First-principles data

When CdI2-type stannic selenide (+3% biaxial strain in the (0001) plane) is calculated with r²SCAN+D3(BJ) (remark: without LO-TO splitting), the ω_max(Γ) is 236 1/cm.

When Te2Se (P63mc) (+1% uniaxial strain along [1-100]) is calculated with LDA, the frequency of the lowest Γ-point optical mode (negative values denote imaginary frequencies) is 28.02 1/cm.

We ran r²SCAN on AlRu6Si (P4/mmm) and found that its E_form is 0.0 eV atom⁻¹.

When AuPS2 (Cm) (+0.8% uniaxial strain along [001]) is calculated with PET-OMAD-S+D3(BJ) (machine-learned potential), the average volume per atom is 20 A^3/atom.

We ran r²SCAN on InCoPtSc (F-43m) and found that its frequency of the lowest Γ-point optical mode (negative values denote imaginary frequencies) is 126.9 1/cm.

When CdPb7Te8 (Pmmm) is calculated with HSE06, the calculated min. direct gap is 1.108 eV.

When calcium magnesium dioxide (Pmmn) (+2.4% biaxial strain in the (001) plane) is calculated with AM05, the elastic strain energy is 11.23 meV per atom and the direction-averaged in-plane stress σip (positive for tension) is 6.117 GPa.

When HfSn2Te6 (C2/m) is calculated with rev-vdW-DF2, the E_form is -0.4 eV atom⁻¹.

We ran PBEsol on PbCd4S3Te2 (R3m) (remark: without LO-TO splitting) and found that its ω_max(Γ) is 283 1/cm.

When BaRh2Sn (R-3m) is calculated with r²SCAN, the average volume per atom is 25 A^3/atom.

When SnPd5 (C2/m) (+3% biaxial strain in the (010) plane) is calculated with r²SCAN, the average volume per atom is 16 A^3/atom.

We ran HSE06 on In2Cu3Au (Amm2) and found that its average volume per atom is 16 A^3/atom.

We ran r²SCAN+D3(BJ)-ATM on Zn2Cd3S3Se2 (R3m) and found that its calculated band-gap energy is 1.6 eV.

When Sr2CuAuO4 (P4/mmm) is calculated with mBEEF (remark: doubtful: the cell isn't fully relaxed), the D(E) averaged from about 0.2 eV below to about 0.2 eV above EF is 0.616 states/eV per atom, the spin polarisation near the Fermi level is -61.65 % and the largest local spin magnetic moment μ_spin is 0.110 μB.

We ran r²SCAN on Al2In4AsPSb4 (C2) (at 2 GPa) and found that its frequency of the lowest Γ-point optical mode (negative values denote imaginary frequencies) is 38.26 1/cm.

We ran PET-OMat-S (machine-learned potential) on Al2Ni5Co (I4/mmm) and found that its K0 is 179 GPa.

We ran HSE06 on Pd2B (Pnnm) (-2.4% biaxial strain in the (100) plane) and found that its D(E) averaged from about 0.2 eV below to about 0.2 eV above EF is 0.204 states/eV per atom, its elastic strain energy is 8.227 meV per atom and its direction-averaged in-plane stress σip (positive for tension) is -4.764 GPa.

We ran r²SCAN on yttrium hexaboride (Pm-3m) and found that its D(E) averaged from about 0.2 eV below to about 0.2 eV above EF is 0.118 states/eV per atom.

We ran revTPSS on RbBrF2 (P63/mmc) (-2% biaxial strain in the (0001) plane) and found that its calculated band-gap energy is 3.1 eV.

When InLaAlSr (P4mm) is calculated with r²SCAN, the E_form is -0.4 eV atom⁻¹.

We ran HSE06 on cubic potassium tetrahydridoborate (F-43m) and found that its calculated min. direct gap is 7.750 eV.

When Ca2BaI4Br2 (C2) is calculated with r²SCAN, the mean high-frequency relative permittivity is 3.232 and the static refractive index n(0) averaged over directions is 1.798.

We ran r²SCAN on Bi2O3 (R-3c) and found that its average volume per atom is 16 A^3/atom. As measured, Bi2O3 (P-421c) has a volume of 16.88 Å³/atom (diffraction).

We ran r²SCAN on Sr5Se3STe (Cm) and found that its calculated band-gap energy is 2.5 eV.